| Crystal | Symmetry | Case | Functional | Remark | Result | experimental value |
|---|---|---|---|---|---|---|
| Ir2NiCu2Al5 | Amm2 | - | PBEsol | - | Debye temperature (elastic) 339.8 K | - |
| trirutile ZnTa2O6 | - | substitutional Ir on the Zn site (Ir_{Zn}), substituted fraction x = 1/4 | HSE06 | - | calculated largest E_g near the Fermi energy 2.071 eV; calculated E_LUMO − E_HOMO 0.000 eV | undoped ZnTa2O6 (Pbcn): band gap = 4.36 eV |
| tetragonal LuCr4Al8 | No. 139 | neutral Cr vacancy (V_{Cr}), periodic cell with 26 atoms | PBEsol+DMFT | - | largest long-lived d-shell local moment in the paramagnetic state 1.631 Bohr magnetons; largest instantaneous d-electron local moment 2.554 Bohr magnetons | - |
| Hf3Pd4Si4 | Immm | Ge substituting for Si (next to 6 Hf, 2 Pd and 1 Si), 25% Ge | HSE12s | - | density of electronic states g(E) within roughly 0.4 eV on either side of the Fermi level 0.237 states/eV per atom | - |
| AgCu3 | - | slab model of the (110) surface, approx. thickness: 8 Å, orientation: {100} (parent cubic basis), substitution: In for outermost Ag | SOGGA | - | electron work function 4.45 eV | - |
| tetragonal La2BiTe (101) surface | No. 141 | 11.6 Å thick film | PET-MAD-S 1.6 (machine-learned potential) | - | surface energy per unit area 0.80 J m-2 | - |
| NbMoS2Se2 | - | substitutional As on the S site (As_{S}) (next to 1 Mo and 2 Nb) in a sheet, substituted fraction x = 1/12 | PBEsol | - | density of electronic states g(E) within roughly 0.4 eV on either side of the Fermi level 0.559 states/eV per atom | - |
| monoclinic FePtAu4 | No. 12 | - | PBEsol+DMFT | - | largest long-lived d-shell local moment in the paramagnetic state 2.807 Bohr magnetons; largest instantaneous d-electron local moment 2.897 Bohr magnetons | - |
| rhombohedral ThNF (10-10) surface | No. 166 | 5.7 Å thick film | PBEsol | - | surface energy per unit area 1.50 J m-2 | - |
| tetragonal YCu4Zn2 (101) surface | No. 139 | 7.8 Å thick film | HISS | - | density of electronic states g(E) within roughly 0.2 eV on either side of the Fermi level 0.451 states/eV per atom | - |
| cubic Ba2IrCuO6 | No. 225 | - | r2SCAN | doubtful | density of electronic states g(E) within roughly 0.4 eV on either side of the Fermi level 0.324 states/eV per atom | - |
| CaSnO3 | R-3 | S substituting for O, 1 in 24 | r2SCAN+D3(BJ) | - | calculated largest E_g near the Fermi energy 3.288 eV; calculated E_LUMO − E_HOMO 3.288 eV | undoped CaSnO3 (R-3): band gap = 4.4 eV (powder, optical absorption) |
| monoclinic Zn8Se3Te5 | No. 8 | neutral Te vacancy (V_{Te}) (site 5 of 5), periodic cell with 32 atoms | PBEsol | - | mean outward relaxation of the nearest neighbours around the defect -0.322 angstrom; maximum atomic displacement in the host lattice 1.075 angstrom | - |
| B20 CoSi | - | - | PBEsol+DMFT | - | largest long-lived d-shell local moment in the paramagnetic state 0.071 Bohr magnetons; largest instantaneous d-electron local moment 1.314 Bohr magnetons | - |
| rock-salt lead telluride | - | erbium replacing lead, site fraction 1/16 | PBEsol | doubtful | cell spin magnetic moment 2.435 Bohr magnetons; largest atomic spin magnetic moment 2.395 Bohr magnetons | - |
| BaPb3V2O8 | Amm2 | - | HSE06 | doubtful: it includes the strain energy of another functional's geometry | formation enthalpy -1.93 eV per atom | - |
| HfMoZr4N6 | Pm | - | r2SCAN | - | G_H 146.0 GPa; VRH-averaged elastic modulus E 371.2 GPa; ν (Hill average) 0.272; isotropic aggregate V_P 7.361 km/s; shear sound speed (polycrystalline) 4.123 km/s; Debye temperature (elastic) 602.6 K | - |
| rhombohedral La2Pd6Al (10-11) surface | No. 166 | 9.6 Å thick film | HSE06 | doubtful: it includes the strain energy of another functional's geometry | surface energy per unit area 1.11 J m-2 | - |
| tetragonal Cs2CrHg2Br4 | No. 139 | substitutional Cd on the Hg site (Cd_{Hg}), substituted fraction x = 1/8 | r2SCAN+rVV10 | - | cell spin magnetic moment 16 Bohr magnetons; largest atomic spin magnetic moment 3.611 Bohr magnetons | - |
| Ir2Zn2B | P4/mbm | (100) surface, 11.3 Å film | PBEsol | - | electron work function 4.45 eV | - |
| YMnFeGe2 | I-4m2 | (100) surface, 7.8 Å film | HSE06 | - | calculated bandgap energy 0.00 eV | - |
| NbTi2Si3C6 | P3m1 | Sc substituting for Ti (site 1 of 2), 1 in 6 | r2SCAN | - | density of electronic states g(E) within roughly 0.4 eV on either side of the Fermi level 0.178 states/eV per atom | - |
| SrMg2Ir2 | I4/mmm | - | revTPSS | doubtful: it includes the strain energy of another functional's geometry | formation enthalpy -0.09 eV per atom | - |
| monoclinic Te4O4Se3S | No. 8 | - | HSE06+D3 | - | mass density 5.566 g/cm3; average nearest-neighbour interatomic distance 2.127 angstrom; unit cell dimension a 8.875 angstrom; b 7.251 angstrom; lattice constant c 8.545 angstrom; interaxial angle β in the conventional cell 113.8 deg | - |
| tetragonal YPd5Sn | No. 123 | neutral antisite Pd on the Sn sublattice (Pd_{Sn}), 28 atoms per supercell, pure elements as reference | r2SCAN | - | formation energy E_f 2.83 eV | - |
| 2H-VSe2 | - | two-dimensional structure, 2-layer-thick film | r2SCAN+D3(BJ)-ATM | - | largest atomic spin magnetic moment 1.110 Bohr magnetons; orbital magnetic moment of the most magnetic element -0.010 Bohr magnetons | - |
| cubic CaYPt2 (110) surface | No. 225 | 4.9 Å thick film | HSE06 | doubtful | density of electronic states g(E) within roughly 0.2 eV on either side of the Fermi level 0.512 states/eV per atom | - |
| IrSbS | Pca21 | (010) surface, 18.1 Å film | r2SCAN | - | IP 4.97 eV | - |
| La2Ni2GeSi | P4mm | Zn substituting for Si, 1 in 4 | LDA | doubtful: it includes the strain energy of another functional's geometry | ΔE_sub 1.05 eV | - |
| tetragonal Ru3GeSi2 (110) surface | No. 123 | 8.3 Å thick film | HSE06 | - | density of electronic states g(E) within roughly 0.2 eV on either side of the Fermi level 0.255 states/eV per atom | - |
| hexagonal Nb3MnSe6 | No. 182 | substitutional I on the Se site (I_{Se}), substituted fraction x = 1/24 | PET-OMat-S (machine-learned potential) | - | ΔE_sub 0.94 eV | - |
| YScZnIn | F-43m | - | PBEsol | - | density of electronic states g(E) within roughly 0.4 eV on either side of the Fermi level 0.713 states/eV per atom | - |